Task: estimate the DFT-HSE06 result for Li4H(NH2)3 (C2).
Answer: atomic volume 8.9 Å³/atom

Q: What does DFT-HSE06 give for MgBe2(PO4)2 (C2)?
A: The calculated smallest direct gap is 7.64 eV and the density ρ is 2.75 g/cc.

Task: estimate the DFT-HSE06 result for AlSiP3 (Pnma).
Answer: calculated band-gap energy 0.64 eV

Q: What does DFT-r2SCAN give for CaSbO2Cl (P2_1/m)?
A: The formation energy per atom is -2.29 eV per atom.

Q: What does r2SCAN+rVV10 give for CsAl(CN2)2 (I-42d)?
A: The atomic volume is 20.4 Å³/atom.

Q: What does DFT-PBE give for TaB (Cmcm)?
A: The atomic volume is 11.4 Å³/atom.
As measured, it has a volume of 11.21 Å³/atom (diffraction).

Task: estimate the HSEsol result for Ba2H3I (P-3m1).
Answer: calculated smallest direct gap 3.39 eV and density ρ 4.94 g/cc

Q: What does r2SCAN+rVV10 give for Cs3Pb2Br7 (I4/mmm)?
A: The fraction of lead s states at the valence band edge is 27 %.

Task: estimate the DFT-PBE result for defect pyrochlore potassium tantalum oxide.
Answer: density ρ 5.86 g/cc, E_compound − E_competing phases 23 meV/atom and cohesive energy 6.31 eV per atom
Experimentally, KTaO3 (cubic perovskite, Pm-3m) has a density of 7.022 g/cm³ (calculated from crystal structure).

Task: estimate the DFT-r2SCAN result for LaRu2Zn2 (P4/nmm).
Answer: atomic volume 18.2 Å³/atom

Q: What does a test of r2SCAN+U's magnetic order (no splitting calculated) give for Ni5O8 (C2/c)?
A: The HSE06-calculated average altermagnetic (AM) splitting of opposite-spin bands is 0.000 eV.

Q: What does r2SCANh give for AgGaGeSe4 (I-4)?
A: The atomic volume is 26.0 Å³/atom.

Q: What does r2SCAN+U give for sodium barium orthovanadate (P3)?
A: The magnetic moment is 0.00 μB per atom.

Task: estimate the rev-vdW-DF2 result for BeSnF4 (P4/n).
Answer: calculated minimum vertical gap of the isolated monolayer minus its band gap 0.00 eV, ionisation energy of a free-standing layer 6.71 eV, vacuum-level shift from one side of a freestanding layer to the other 0.00 eV, calculated bulk-to-monolayer band-gap widening 1.01 eV and isolated-layer net areal moment density m/A 0 μB per nm²

Task: estimate the r2SCAN+U result for Ac2NiFeO6 (Fm-3m).
Answer: largest local moment 3.73 Bohr magnetons, volume magnetization μ0M 0.57 T, spin polarization ratio at the Fermi energy (absolute value) 100 % and FM stabilisation energy against the most favourable competing order 42 meV per magnetic atom

Task: estimate the DFT-r2SCAN result for YbCrAs (P4/nmm).
Answer: largest local moment 3.52 Bohr magnetons, volume magnetization μ0M 0.00 T, spin polarization ratio at the Fermi energy (absolute value) 0.0 % and FM stabilisation energy against the most favourable competing order -569 meV per magnetic atom

Task: estimate the r2SCAN+rVV10 result for SbAs3Se6 (P1).
Answer: atomic volume 26.8 Å³/atom

Q: What does r2SCAN+U give for nickel fluosilicate (R-3)?
A: The largest local moment is 1.78 Bohr magnetons, the volume magnetization μ0M is 0.27 T and the FM stabilisation energy against the most favourable competing order is 0.0 meV per magnetic atom.

Q: What does r2SCAN+rVV10 give for Cs2NiSnBr6 (Fm-3m)?
A: The largest local moment is 1.45 Bohr magnetons, the volume magnetization μ0M is 0.00 T and the FM stabilisation energy against the most favourable competing order is -74 meV per magnetic atom.

Task: estimate the DFT-r2SCAN result for AuInO2 (P6_3/mmc).
Answer: formation energy per atom -1.16 eV per atom

Q: What does a study of an altermagnet's splitting in HSE06 (with r2SCAN's k-mesh correction) give for FeAlO2(OH)2 (Fdd2)?
A: The HSE06-calculated average altermagnetic (AM) splitting of opposite-spin bands is 0.103 eV.

Q: What does RPBE give for TiSi2O6 (C2) (compare: mixture)?
A: The V0 (RPBE) is 15.98 Å³/atom and the ΔEf (RPBE) is -2.732 eV per atom.

Q: What does DFT-r2SCAN give for demicheleite-(I) (bismuth sulfide iodide) (Pnma)?
A: The r2SCAN-calculated ε_inf is 8.69.

Task: estimate the PET-OMat result for YMnPt (P-62m) (temperature: 1200).
Answer: mean linear thermal expansion coefficient from 300 to 1200 K by molecular dynamics with a universal interatomic potential 13.4 ppm/K and difference between the highest and lowest axial thermal expansion coefficients over 300–1200 K from molecular dynamics with a universal machine-learning potential 25.5 ppm/K